| formula | space group | theory | result | observed |
|---|---|---|---|---|
| C₂CaN₂S₂ | P2₁/c, no. 14 | DFT (r2SCAN) | static dielectric constant 6 | - |
| Ho₂O₈PV | I4̄m2, no. 119 | DFT (r2SCAN) | lattice thermal conductivity in its best direction at 300 K by the Boltzmann equation in r2SCAN 9.38 W/(m K); free path beyond which half of the heat is carried at 300 K by the Boltzmann equation in r2SCAN 49.9 nm; mean lattice thermal conductivity with one isotope of each element at 300 K by the Boltzmann equation in r2SCAN 8.01 W/(m K); share of the heat-carrying phonons' scattering that is by four-phonon collisions at 300 K by the Boltzmann equation in r2SCAN 5 % | - |
| LiAgAs2Te4 | Cm | hybrid DFT (HSE06) | computed band gap 0.1 eV | - |
| sofiite (Cl₂O₃SeZn₂) | - | r²SCAN+rVV10 | volume 18 Å³ per atom | volume = 18.69 Å³/atom (diffraction) |